First-principles data

formula; space group; system; functional; remark; result; expt.
ZnCu2GeTeS3; Cm; -; derived from AMSET without the carriers' screening of phonons (r²SCAN's bands fitted to HSE06's, with spin-orbit coupling), and from the phonons' Boltzmann equation (r²SCAN); -; peak n-type ZT at 300 K with the calculated lattice thermal conductivity 0.0319; -
InMg2AgSe4; Pmn2_1; temperature: 300; r²SCAN+rVV10; -; lattice thermal conductivity κ_L in the c direction at 300 K from the phonon BTE with the r2SCAN functional 1.94 W m-1 K-1; -
sulvanite Cu3NbTe4; P-43m; -; DFT-r2SCAN; -; "lattice thermal conductivity along the a axis at 300 K from the Boltzmann transport equation with r2SCAN 5.01 W m-1 K-1; κ_L along b at 300 K (r2SCAN, phonon BTE) 5.01 W m-1 K-1; lattice thermal conductivity κ_L in the c direction at 300 K from the phonon BTE with the r2SCAN functional 5.01 W m-1 K-1; Λ at κ_cum/κ_L = 0.5 (r2SCAN phonon BTE, 300 K) 81.7 nm; Tr(κ_L)/3 of the isotopically pure material at 300 K (BTE, r2SCAN functional) 5.09 W m-1 K-1; proportion of heat-carrying phonon scattering due to four-phonon interactions in an r2SCAN BTE calculation at 300 K 8.5 %"; -
olivine-type Ca2GeS4; -; (121) surface; r²SCAN+rVV10; -; E_surf 0.66 J/m2; -
WTaB; Cmcm; -; DFT-r2SCAN; -; "average interband ε_2 from 800 to 2500 nm 36.2; mean absorption cross section per unit volume of a small sphere in water at wavelengths from 700 to 1350 nm 4.9 μm² per μm³; mean absorption cross section per unit volume of a small sphere in water at wavelengths from 400 to 700 nm 11.3 μm² per μm³"; -
BiZrO4; P-1; -; r²SCANh; -; cell volume per atom 13.2 Å3/atom; -
AlBaGe; P-6m2; -; DFT-r2SCAN; -; K_0 48 GPa; -
barium zincate; P3_121; -; PBEsol, with HSE06's band energies; -; "acoustic-phonon resistivity share ρ_ac/ρ for electrons (nearest 5%) 5 %; momentum relaxation time τ_m of electrons 15 fs; electron mobility μ_e along the most favorable axis, from full electron–phonon matrix elements 72 cm2/V·s; abs(S) at n_e = 10¹⁸ cm⁻³ (same model) 330 μV/K; HSE06 electron DOS effective mass 0.39 mₑ; basal-plane electron mobility (tetragonal, trigonal or hexagonal crystal) 61 cm2/V·s"; -
Hf5Al2N3; R-3m; (01-15) surface; DFT-r2SCAN; -; vacuum work function 3.67 eV; -
MgSc2O4; Fd-3m; -; Boltzmann equation in r²SCAN; -; "off-diagonal share of the lattice thermal conductivity at 300 K from r2SCAN Boltzmann transport 3.08 %; κ_L,max/κ_L,min at 300 K (r2SCAN, BTE) 1.00; smallest eigenvalue of the κ_L tensor at 300 K (r2SCAN-BTE) 23.13 W m-1 K-1; mean fractional phonon linewidth at T = 300 K from r²SCAN Boltzmann transport calculations 1.13 %; average lattice thermal conductivity at 300 K (r2SCAN) 23.13 W m-1 K-1"; -
LaTe5; Cmcm; (021) surface; r²SCAN+D4; -; vacuum work function 5.35 eV; -
HgCu2SiTe3S; Cm; -; DFT-HSE06; -; cell volume per atom 25.9 Å3/atom; -
KNbO(P2O7); P21/c; -; DFT-r2SCAN; -; "ρ 2.97 g/cc; formation energy with respect to competing phases 8 meV per atom; cohesive energy per atom 5.65 eV per atom"; -
lithium oxide; Fm-3m; -; DFT-r2SCAN; -; "ρ 2.06 g/cc; formation energy with respect to competing phases -734 meV per atom; cohesive energy per atom 3.97 eV per atom"; density = 2.01 g/cm³ (288 to 293 K), cohesive energy = 279.5 kcal/mol (antifluorite)
chromium antimonate; I4_1md; temperature: 300, mass of: Sb, mass: 180.9; Boltzmann equation in r²SCAN, with Sb's mass set to 180.9; -; "average phonon linewidth-to-frequency ratio at 300 K from the r2SCAN Boltzmann transport equation with the mass of one element modified 0.63 %; off-diagonal share of the phonon thermal conductivity at 300 K from r2SCAN Boltzmann transport with one atomic species assigned a different mass 1.14 %; four-phonon contribution to the total scattering rate of heat-carrying phonons at 300 K with one element's mass modified (BTE, r2SCAN) 2.2 %; Λ_50 at 300 K (phonon BTE, r2SCAN, mass of one element changed) 146.9 nm"; -
KTaO8P2; P2_1/c; -; DFT-r2SCAN; -; K_0 35 GPa; -
ZnCu2Sr2O2S2; I4/mmm; -; DFT-HSE06; -; calculated E_g 2.27 eV; band gap = 2.7 eV
SrLaFeSnO6; Pc; (010) surface; r²SCAN+U; -; ionization potential 5.82 eV; -
SnCu3P7; P2_1/m; -; DFT-HSE06; -; calculated E_g 1.17 eV; -
Sc2In2S; R-3m; -; r²SCAN, from the optical spectrum; -; intraband plasma frequency 4.46 eV; -
W2Y2O7; R3m; -; DFT-r2SCAN; -; "maximum local magnetic moment 1.00 μ_B; magnetisation μ_0M 0.00 T; lowest energy among non-FM spin configurations, referenced to FM -14 meV per magnetic atom"; -
Ca3Al2O6; R-3; -; DFT-HSE06; -; "calculated min. direct gap 4.99 eV; ρ 2.97 g/cc; formation energy with respect to competing phases 69 meV per atom"; Ca3Al2O6 (cubic, Pa-3): density = 3.016 g/cm³
Sr3AlO; Pm-3m; -; DFT-r2SCAN; -; K_0 43 GPa; -
HoCrO3; Pnma; -; Boltzmann equation in r²SCAN; -; "off-diagonal share of the lattice thermal conductivity at 300 K from r2SCAN Boltzmann transport 3.66 %; mean fractional phonon linewidth at T = 300 K from r²SCAN Boltzmann transport calculations 1.42 %"; -
PbMg(CO3)2; R-3; -; r²SCAN-L; -; "absolute isotropic shielding of ¹³C averaged over sites 11.8 ppm; spread of ¹³C NMR shieldings across sites 0 ppm"; -
ScTe5; P-1; -; DD-r²SCANH with spin-orbit coupling; -; calculated E_g 0.66 eV; -
V4O7F5; P1; -; r²SCAN+U; -; calculated min. direct gap 1.22 eV; -
AlMnFe2; I4/mmm; -; DFT-r2SCAN; -; "average interband ε_2 from 800 to 2500 nm 42.8; mean absorption cross section per unit volume of a small sphere in water at wavelengths from 700 to 1350 nm 4.2 μm² per μm³; mean absorption cross section per unit volume of a small sphere in water at wavelengths from 400 to 700 nm 13.2 μm² per μm³"; -
wurtzite lithium bromide; P6_3mc; -; Kwant, on bands from HSE06 with spin-orbit coupling; or less; "peak forward tunneling current density -6 log₁₀ of A/cm²; J_tunnel at 0.3 V reverse bias -6 log₁₀ of A/cm²"; -
CuGeF6; P-1; -; Boltzmann equation in r²SCAN; without scattering by spins; "κ_L,max/κ_L,min at 300 K (r2SCAN, BTE) 2.10; smallest eigenvalue of the κ_L tensor at 300 K (r2SCAN-BTE) 3.10 W m-1 K-1; average lattice thermal conductivity at 300 K (r2SCAN) 4.96 W m-1 K-1"; -
Fe3MnSi4; R3; -; DFT-r2SCAN; -; "maximum local magnetic moment 2.23 μ_B; magnetisation μ_0M 0.68 T; unsigned degree of spin polarisation at E_F 80 %; lowest energy among non-FM spin configurations, referenced to FM 12 meV per magnetic atom"; -
Tb5AsSe5; C2/m; -; r²SCAN+rVV10; 4f moments left out; total magnetic moment per atom 0.00 μ_B/atom; -